Calculated properties

hexagonal ZrAuIn (No. 194), V_In^{×} center, supercell size: 36 atoms | GGA-PBEsol | DOS within ~0.4 eV of E_F 0.461 states/eV per atom
Nb3Mo3CuAl (R3), Au substituting for Cu, 1 in 4 | vdW-DF-cx | DOS within ~0.4 eV of E_F 1.075 states/eV per atom
AgCu2Al5 (Cm), Ga substituting for Al (next to 3 Ag, 5 Al and 5 Cu), 1 in 15 | GGA-PBEsol | DOS within ~0.4 eV of E_F 0.287 states/eV per atom
Pd2In3 (P-3m1) | LDA | DOS within ~0.4 eV of E_F 0.276 states/eV per atom
tetragonal Mn2CoNi (No. 119) | r²SCAN (remark: doubtful: it relaxed to a cell whose proportions differ from the given one's by over 8%) | DOS within ~0.4 eV of E_F 0.777 states/eV per atom | spin polarization near E_F -42.16 % | largest local magnetic moment (spin contribution) 3.672 μB
trigonal NbWSe3Te (No. 156), V_Te^{×} center (site 2 of 2), supercell size: 48 atoms | LDA (remark: doubtful: the cells may differ in a second way, such as a distortion that only some of them made, so their differences needn't come from the stated change) | DOS within ~0.4 eV of E_F 0.447 states/eV per atom
monoclinic Ga6S6Te2Se (No. 12) | LDA | DOS within ~0.4 eV of E_F 0.253 states/eV per atom
monoclinic Y3Zn2Si4 (No. 12), Y_Zn^{×} center, supercell size: 27 atoms | r²SCAN | DOS within ~0.4 eV of E_F 0.330 states/eV per atom
trigonal Hf2NiCu3Ga2 (No. 156), Cu_Ga^{×} center (next to 6 Cu), supercell size: 32 atoms | rev-vdW-DF2 | DOS within ~0.4 eV of E_F 0.490 states/eV per atom
rhombohedral Mg3Ag4Al (No. 166), Al_Ag^{×} center (next to 6 Ag, 1 Al and 7 Mg), supercell size: 32 atoms | optPBE-vdW | DOS within ~0.4 eV of E_F 0.257 states/eV per atom
rhombohedral Zr5C3N2 (No. 166) | GGA-PBEsol | DOS within ~0.4 eV of E_F 0.234 states/eV per atom
Ba2CaBiO6 (R-3) | WC | DOS within ~0.4 eV of E_F 0.844 states/eV per atom
orthorhombic La4RhGa3 (No. 25), V_Rh^{×} center, supercell size: 32 atoms | r2SCAN+SOC | DOS within ~0.4 eV of E_F 0.913 states/eV per atom
trigonal YIrZn (No. 157) | TM | DOS within ~0.4 eV of E_F 0.489 states/eV per atom
hexagonal ZnC (No. 194), Ga_Zn center, doped with 6.25% gallium | HSE06+D3(BJ) | DOS within ~0.4 eV of E_F 0.119 states/eV per atom
orthorhombic TaIr (No. 51), W_Ir center (site 1 of 2), doped with 8.33% tungsten | HSE06 | DOS within ~0.4 eV of E_F 0.578 states/eV per atom
tetragonal LaY2In (No. 119), V_La^{×} center, supercell size: 36 atoms | LDA | DOS within ~0.4 eV of E_F 1.230 states/eV per atom
rhombohedral Re3SnS4Te4 (No. 160), As_S center (next to 3 Re), 1/16 substitution | r2SCAN+D3(BJ) | DOS within ~0.4 eV of E_F 0.398 states/eV per atom
Cu4Te2S (P21/m), neutral Cu vacancy (site 2 of 3), 28-atom cell | GGA-PBEsol | DOS within ~0.4 eV of E_F 0.479 states/eV per atom
orthorhombic CaPd3Si2 (No. 44), Hf_Ca center (site 2 of 2), 1/6 substitution | r²SCAN | DOS within ~0.4 eV of E_F 0.391 states/eV per atom
tetragonal TiNb7 (No. 139), Cr_Nb center (site 2 of 3), 1/28 substitution | HSE06 | DOS within ~0.4 eV of E_F 1.201 states/eV per atom
hexagonal Ti4InN2S (No. 187), V_Ti^{×} center (site 2 of 2), supercell size: 32 atoms | r²SCAN | DOS within ~0.4 eV of E_F 0.464 states/eV per atom
tetragonal Ru4Zn2SnGe (No. 123), Pb_Sn center, 1/4 substitution | GGA-PBEsol | DOS within ~0.4 eV of E_F 0.922 states/eV per atom
hexagonal Sc3Pd2In3 (No. 189), Al_In center, 1/9 substitution | HSE06 | DOS within ~0.4 eV of E_F 0.466 states/eV per atom
tetragonal Mn2IrPtSn2 (No. 115) | TM | DOS within ~0.4 eV of E_F 0.712 states/eV per atom | spin polarization near E_F -23.11 % | largest local magnetic moment (spin contribution) 3.670 μB [observed: MnPt0.5Ir0.5Sn (alloy, cubic half-Heusler, F-43m): ordered moment = 3.17 μB (for Mn, 2 K, powder neutron diffraction)]
monoclinic Ti3WGeSi7 (No. 3), V_Si^{×} center (site 5 of 7), supercell size: 36 atoms | HISS | DOS within ~0.4 eV of E_F 0.267 states/eV per atom
TaRhCu4 (F-43m) | r²SCAN | DOS within ~0.4 eV of E_F 0.380 states/eV per atom
Sr2MgGa3Al4 (C222) | BEEF-vdW | DOS within ~0.4 eV of E_F 0.282 states/eV per atom
L21 NbRu2Al, Ir_Ru center, 1/16 substitution | BEEF-vdW | DOS within ~0.4 eV of E_F 0.343 states/eV per atom
orthorhombic Au13Cu3 (No. 38) | vdW-DF3-opt2 | DOS within ~0.4 eV of E_F 0.296 states/eV per atom
2H-niobium disulphide, Ge_S center, 1/16 substitution | rev-vdW-DF2 | DOS within ~0.4 eV of E_F 0.563 states/eV per atom
tetragonal TaVW4 (No. 123) | GGA-PBEsol | DOS within ~0.4 eV of E_F 0.479 states/eV per atom